Computed values

GGA-PBEsol run on Li2TaNbO6 in R3 (remark: doubtful) finished: average electron effective mass = 1.22 m_e
PBE+D3 run on hexagonal Be₃La₂P₄ in #187 finished: E_form = -0.59 eV atom⁻¹
HSE06@PBE run on 2H-SiC finished: computed energy gap = 3.20 eV [experiment: band gap = 3.2 eV (2H)]
HSE06@PBE run on tetragonal CdSnO₂ in #99 finished: computed minimum vertical band gap = 1.435 eV
GGA-PBEsol run on tetragonal Mg₂ZnO₃ in #139, under uniaxial strain of -1.6% in the [100] direction finished: lattice parameter c = 12.75 Å, crystallographic density Dx = 4.769 g/cc, avg. NN distance rNN = 2.104 Å, shortest O–neighbor distance in the first coordination shell = 2.104 Å, longest O bond length in the first coordination shell = 2.145 Å, mean transverse strain ε_trans = 0.374 %
PBE+D3(BJ) run on monoclinic ordered PtS₀.₅Se₁.₅ in #11, under uniaxial strain of -1.5% in the [001] direction finished: longest Pt bond length in the first coordination shell = 2.524 Å, mean transverse strain ε_trans = 0.623 %
r²SCAN run on rocksalt GaN in #225, under uniaxial strain of +0.8% in the [111] direction finished: average electron effective mass = 0.24 m_e [experiment: unstrained GaN (wurtzite, P63mc): electron mass = 0.2 m_e (at band edge)]
PBE+U run on monoclinic Mn₂TeO₄ in #14 finished: mean atomic volume = 15.4 Å3/atom
Buckingham (force field) run on rutile TiO₂ in #136, +1.5% equibiaxial strain in (001) (remark: without LO-TO splitting) finished: maximum zone-center phonon frequency (no LO-TO splitting) = 827 cm-1 [experiment: unstrained TiO2 (rutile, P42/mnm): highest zone-centre phonon = 826 cm⁻¹ (Raman-active B2g mode)]
GGA-PBEsol run on LiPb2C4 in Amm2 (remark: doubtful: it includes the strain energy of another functional's geometry) finished: E_form = 0.75 eV atom⁻¹
GGA-PBE run on orthorhombic ordered W₀.₅Mo₀.₅ in #65, +2% biaxial strain in (010), no Poisson relaxation finished: min. optical phonon freq. at Γ (imag. as negative) = 119.7 cm-1
GGA-PBE run on monoclinic TiMoGe₂Si₂ in #5 finished: crystallographic density Dx = 6.448 g/cc, avg. NN distance rNN = 2.564 Å, unit cell dimension a = 4.810 Å, cell length b = 8.506 Å, lattice parameter c = 4.957 Å, cell angle beta (conventional cell) = 118.7 deg
r²SCAN run on monoclinic Si₄CSn₃ in #6, under uniaxial strain of +1% in the [010] direction finished: unit cell dimension a = 5.634 Å, cell length b = 3.908 Å, lattice parameter c = 8.021 Å, crystallographic density Dx = 4.518 g/cc, avg. NN distance rNN = 2.242 Å, shortest Sn–neighbor distance in the first coordination shell = 2.273 Å
GGA-PBEsol run on SrBi2O6 in P-31m, -3% uniaxial strain along [0001] finished: mean atomic volume = 15.7 Å3/atom [experiment: unstrained SrBi2O6 (P-31m): volume = 15.77 Å³/atom (diffraction)]
r²SCAN+D4 run on Mg3SSe2 in P-6m2 (remark: doubtful: it includes the strain energy of another functional's geometry) finished: E_form = -1.48 eV atom⁻¹
GGA-PBEsol run on monoclinic Y₃Ir₂Ga₂Sb₂ in #12, under uniaxial strain of +1.5% in the [001] direction finished: longest Ga bond length in the first coordination shell = 2.524 Å, mean transverse strain ε_trans = -0.491 %
r²SCAN run on orthorhombic ordered Sc₀.₅In₀.₅N in #65 (remark: doubtful) finished: reciprocal of the direction-averaged inverse hole effective mass = 0.679 m_e
GGA-PBEsol run on trigonal Li₂TaO₂ in #164 finished: DOS within ~0.2 eV of EF = 0.176 states/eV per atom
GGA-PBEsol run on cubic Ru₃Si in #225, using the Fe₃Si cell parameters finished: avg. NN distance rNN = 2.395 Å, average distance from the Ru site to its 8 nearest neighbors = 2.395 Å
GGA-PBEsol run on HgSTe4 in Pmmn (remark: doubtful) finished: DOS within ~0.4 eV of EF = 0.638 states/eV per atom
GGA-PBEsol run on MoSSe, atomically thin sheet finished: computed minimum vertical band gap = 1.682 eV
PET-OMat-S (machine-learned potential) run on rhombohedral InGaO₃ in #155, +2.4% biaxial strain in (0001), no Poisson relaxation finished: strain energy = 17.00 meV/atom, avg. in-plane stress (+ = tension) = 9.206 GPa
PET-OMat-S+D3(BJ) (machine-learned potential) run on In4GaAlSb6 in Cm finished: min. optical phonon freq. at Γ (imag. as negative) = 26.15 cm-1
GGA-PBEsol run on orthorhombic CuPd₅P₂As₂ in #42 finished: longest Cu bond length in the first coordination shell = 2.826 Å